Calculated properties

[r2SCAN] orthorhombic GaPtEu [No. 62]: largest local moment = 6.71 μB, magnetization = 0.00 T, unsigned degree of spin polarisation at EF = 0.00 %, lowest energy among non-FM spin configurations, referenced to FM = -5 meV per magnetic atom
[r2SCAN] Zr2FeCo3 [R-3m]: largest local moment = 2.63 μB, magnetization = 0.71 T, unsigned degree of spin polarisation at EF = 7 %, lowest energy among non-FM spin configurations, referenced to FM = 21 meV per magnetic atom
[r2SCAN+U+rVV10] monoclinic PtCu₂Y₂Sr₂BaO₁₀ [No. 8]: largest local moment = 0.64 μB, magnetization = 0.00 T, lowest energy among non-FM spin configurations, referenced to FM = -3 meV per magnetic atom
[r2SCAN+rVV10] trigonal Nb₅S₈ [No. 149] (remark: the magnetic order is undecided): largest local moment = 1.07 μB, magnetization = 0.02 T, unsigned degree of spin polarisation at EF = 27 %, lowest energy among non-FM spin configurations, referenced to FM = -6 meV per magnetic atom
[r2SCAN] tetragonal GaFe₂Si [No. 123] (remark: the magnetic order is undecided): largest local moment = 0.15 μB, magnetization = 0.07 T, unsigned degree of spin polarisation at EF = 58 %, lowest energy among non-FM spin configurations, referenced to FM = 2 meV per magnetic atom
[r2SCAN] orthorhombic Mn₂WB₄ [No. 71]: largest local moment = 2.16 μB, magnetization = 0.82 T, unsigned degree of spin polarisation at EF = 29 %, lowest energy among non-FM spin configurations, referenced to FM = 19 meV per magnetic atom
[HSE06] orthorhombic Fe₂Sr₃O₅ [No. 71]: largest local moment = 3.40 μB, magnetization = 0.00 T, lowest energy among non-FM spin configurations, referenced to FM = -106 meV per magnetic atom [experiment: ordered moment 2.76 μB (for Fe, at 1.4 K, by neutron diffraction, on a powder)]
[r2SCAN+U] monoclinic PtCu₂Y₂SrBa₂O₁₀ [No. 12]: largest local moment = 0.64 μB, magnetization = 0.00 T, lowest energy among non-FM spin configurations, referenced to FM = -3 meV per magnetic atom
[r2SCAN] Fe5CoGa2 [Pbam]: largest local moment = 2.72 μB, magnetization = 1.72 T, unsigned degree of spin polarisation at EF = 1 %, lowest energy among non-FM spin configurations, referenced to FM = 135 meV per magnetic atom
[r2SCAN] orthorhombic MnLaSi₂ [No. 63]: largest local moment = 3.50 μB, magnetization = 0.00 T, unsigned degree of spin polarisation at EF = 0.00 %, lowest energy among non-FM spin configurations, referenced to FM = -81 meV per magnetic atom [experiment: ordered moment 2.07 μB (for Mn, 2 K, neutron powder diffraction), net moment 0.45 μB/atom (extrapolated to infinite field, at 4.2 K, by magnetic measurements, on a polycrystal)]
[r2SCAN] hexagonal V₂Ti [No. 191] (remark: the magnetic order is undecided): largest local moment = 0.45 μB, magnetization = 0.15 T, unsigned degree of spin polarisation at EF = 16 %, lowest energy among non-FM spin configurations, referenced to FM = 2.6 meV per magnetic atom
[r2SCAN] TiFePt2 [P4/mmm]: largest local moment = 2.86 μB, magnetization = 0.40 T, unsigned degree of spin polarisation at EF = 53 %, lowest energy among non-FM spin configurations, referenced to FM = 85 meV per magnetic atom
[r2SCAN+U] monoclinic TaFeSr₂O₆ [No. 14]: largest local moment = 4.03 μB, magnetization = 0.00 T, lowest energy among non-FM spin configurations, referenced to FM = -23 meV per magnetic atom
[r2SCAN+U] orthorhombic MnCeCsO₃ [No. 63]: largest local moment = 3.85 μB, magnetization = 0.00 T, lowest energy among non-FM spin configurations, referenced to FM = -25 meV per magnetic atom
[r2SCAN+U+rVV10] Ni2V4O9 [Cc]: largest local moment = 1.64 μB, lowest energy among non-FM spin configurations, referenced to FM = -36 meV per magnetic atom
[r2SCAN+U] sigma-Ni₂P₂O₇: largest local moment = 1.74 μB, magnetization = 0.00 T, lowest energy among non-FM spin configurations, referenced to FM = -3 meV per magnetic atom
[r2SCAN] Sc6Ga2N [Fm-3m] (remark: the magnetic order is undecided): largest local moment = 0.08 μB, magnetization = 0.08 T, unsigned degree of spin polarisation at EF = 4 %, lowest energy among non-FM spin configurations, referenced to FM = 1 meV per magnetic atom
[r2SCAN] tetragonal Mg₃CuO₄ [No. 139] (remark: the magnetic order is undecided): largest local moment = 0.65 μB, magnetization = 0.16 T, lowest energy among non-FM spin configurations, referenced to FM = 1 meV per magnetic atom
[r2SCAN+U] orthorhombic Sn₂FeCuSr₂O₆ [No. 30]: largest local moment = 3.87 μB, magnetization = 0.00 T, lowest energy among non-FM spin configurations, referenced to FM = -217 meV per magnetic atom
[r2SCAN] monoclinic RuNdCa₂O₆ [No. 7] (remark: 4f moments left out): largest local moment = 1.60 μB, magnetization = 0.00 T, lowest energy among non-FM spin configurations, referenced to FM = -15 meV per magnetic atom
[r2SCAN] A15 IrTi₃: largest local moment = 0.34 μB, magnetization = 0.07 T, unsigned degree of spin polarisation at EF = 1 %, lowest energy among non-FM spin configurations, referenced to FM = -4 meV per magnetic atom
[OFR2] FeCo3Ga4 [Im-3m]: largest local moment = 0.59 μB, magnetization = 0.03 T, unsigned degree of spin polarisation at EF = 6 %, lowest energy among non-FM spin configurations, referenced to FM = -4 meV per magnetic atom
[r2SCAN] monoclinic Be₃Mn₂B₂ [No. 12]: largest local moment = 1.94 μB, magnetization = 0.00 T, unsigned degree of spin polarisation at EF = 0.00 %, lowest energy among non-FM spin configurations, referenced to FM = -21 meV per magnetic atom
[r2SCAN] monoclinic Pt₇Co₅ [No. 8]: largest local moment = 2.23 μB, magnetization = 0.89 T, unsigned degree of spin polarisation at EF = 42 %, lowest energy among non-FM spin configurations, referenced to FM = 20 meV per magnetic atom
[r2SCAN] V5Cr [P-3m1]: largest local moment = 1.69 μB, magnetization = 0.09 T, unsigned degree of spin polarisation at EF = 11 %, lowest energy among non-FM spin configurations, referenced to FM = -17 meV per magnetic atom
[HSE06] orthorhombic Ni₂LiO₄ [No. 74]: largest local moment = 0.85 μB, magnetization = 0.18 T, lowest energy among non-FM spin configurations, referenced to FM = -1 meV per magnetic atom
[r2SCAN+U] PbMnO(BO3) [Pnma]: largest local moment = 3.33 μB, magnetization = 0.53 T, lowest energy among non-FM spin configurations, referenced to FM = 4 meV per magnetic atom
[r2SCAN] Ti6AuGa5 [Immm] (remark: the magnetic order is undecided): largest local moment = 0.75 μB, magnetization = 0.00 T, unsigned degree of spin polarisation at EF = 0.00 %, lowest energy among non-FM spin configurations, referenced to FM = -5 meV per magnetic atom
[r2SCAN] orthorhombic Mn₂YB₆ [No. 71]: largest local moment = 1.94 μB, magnetization = 0.00 T, unsigned degree of spin polarisation at EF = 0.00 %, lowest energy among non-FM spin configurations, referenced to FM = -134 meV per magnetic atom
[r2SCAN] tetragonal CuNi₉Fe₂ [No. 123]: largest local moment = 3.15 μB, magnetization = 1.11 T, unsigned degree of spin polarisation at EF = 55 %, lowest energy among non-FM spin configurations, referenced to FM = 13 meV per magnetic atom
[r2SCAN] rhombohedral Ga₄Co₈Fe₃Sc [No. 166]: largest local moment = 2.95 μB, magnetization = 0.97 T, unsigned degree of spin polarisation at EF = 16 %, lowest energy among non-FM spin configurations, referenced to FM = 9 meV per magnetic atom
[r2SCAN] orthorhombic GaFe₃Si₂ [No. 19]: largest local moment = 1.81 μB, magnetization = 0.74 T, unsigned degree of spin polarisation at EF = 59 %, lowest energy among non-FM spin configurations, referenced to FM = 36 meV per magnetic atom